DFT results

Nb2VPt (P4_2/mmc, #131), AFM, alternating (100) planes
functional: PBEsol
D(E) averaged from about 0.4 eV below to about 0.4 eV above EF: 1.169 states/eV per atom
spin polarization near EF: 2.25 %
maximum atom-resolved spin moment: 0.128 μB
energy difference E − EFM (reference initialized as FM): -4.44 meV per V atom

Cs2SnBr4I2 (I4/mmm), on the lattice of Cs2SnCl4I2
functional: HSE06
calculated minimum direct band gap: 1.690 eV
lab value: Cs2SnBr4I2 (alloy, Fm-3m): optical gap 1.63 eV (film, UV-vis-NIR absorption edge)

FeCo2Ir2ZnGa2 (P4mm, #99)
functional: r2SCAN
mean atomic volume: 13 Å^3/atom

CoNiAl (P3m1, #156)
functional: PBEsol
ρ: 6.801 g/cm³
⟨dNN⟩: 2.431 Å
a: 2.602 Å
lattice constant c: 12.04 Å
average Ni-site bond length (12 nearest neighbors): 2.530 Å

Fe4CoNi15 (P4/mmm, #123), -3% [110] uniaxial strain
functional: HISS
magnetic moment: 1.4 Bohr magnetons per atom

Ti3Ni4Ge4 (Immm, #71), biaxial ε∥ = -1%, (001) plane
functional: PET-OMat-S (machine-learned potential)
mean atomic volume: 14 Å^3/atom

Ru12AlSi3 (P4/mmm, #123)
functional: r2SCAN
E_f: 0.0 eV atom⁻¹

UCoGa5 (P4/mmm, #123), biaxial ε∥ = +1%, (001) plane
functional: HSE06
calculated band gap Eg: 0.0 eV
lab value: unstrained UCoGa5 (P4/mmm): band gap 0 eV (a metal, no gap)

SrTlO6I (P312, #149), -1% [1-100] uniaxial strain
functional: PBEsol
mean atomic volume: 15 Å^3/atom

Mg6Pt2Ag (P-3m1, #164)
functional: MS2
D(E) averaged from about 0.2 eV below to about 0.2 eV above EF: 0.354 states/eV per atom

ordered Hf0.5Zr0.5Fe2 (F-43m, #216), [001] axis strained by +2%, remaining dimensions unchanged
functional: HSE06
magnetic moment: 1.3 Bohr magnetons per atom

MgV2O2F8 (C2/m), +2% biaxial strain in the (001) plane
functional: rev-vdW-DF2
mean atomic volume: 15 Å^3/atom

ZrPtS4 (C2/m, #12)
functional: MACE-MPA-0+D3(BJ) (machine-learned potential)
highest Γ-point phonon frequency of the simulation cell: 318.5 cm^-1
relative energy vs. P2/m ordering: -20.83 meV/atom

Au2Se (Pn-3m)
functional: PBEsol
ρ: 9.433 g/cm³
a: 5.501 Å
average Au-site bond length (2 nearest neighbors): 2.382 Å

Ni8AuInSn2 (P3m1, #156), at 8 GPa
functional: r²SCAN+SOC
mean atomic volume: 13 Å^3/atom

Lu6O3N2 (C2/m), -0.75% biaxial strain in the (100) plane
functional: HSE12
D(E) averaged from about 0.4 eV below to about 0.4 eV above EF: 0.264 states/eV per atom

W2RuPt (P4/mmm, #123)
functional: PBEsol
average Fermi velocity: 6.299 10⁵ m/s
shear modulus (VRH average): 183.0 GPa
VRH Young's modulus: 464.5 GPa
C11: 478.0 GPa
C12: 300.6 GPa
C13: 227.2 GPa

MnPd3Ni4 (I4/mmm, #139)
functional: r2SCAN
C13: 150.8 GPa
C33: 235.9 GPa
C44: 113.3 GPa
maximum atom-resolved spin moment: 3.924 μB
orbital magnetic moment of the most magnetic element: 0.009 μB
Hill-averaged Poisson ratio: 0.307

ordered Ga2Si0.75Ge0.25O (C2, #5), biaxial ε∥ = +1.5%, (100) plane
functional: PBEsol
calculated band gap Eg: 0.0 eV

PbCu2O3 (Cmmm, #65), lattice fixed to that of CaCu2O3
functional: PBEsol
D(E) averaged from about 0.2 eV below to about 0.2 eV above EF: 0.374 states/eV per atom

YIn2Ga6 (P6/mmm)
functional: PET-OMat-S (machine-learned potential)
remark: without LO-TO splitting
ω_max(Γ): 176 cm^-1

cadmium metaborate (CdB2O4) (Cccm, #66)
functional: SCAN
median of the optical transition energies: 12.73 eV

Ta5W (P-3m1, #164)
functional: RPA@r²SCAN
E_f: 0.0 eV atom⁻¹

CB4Cl6O (R3m, #160), at 0.5 GPa
functional: HSE06+D3
remark: doubtful: the result may have an error that comes from the set-up or the analysis
me*: 2.19 m0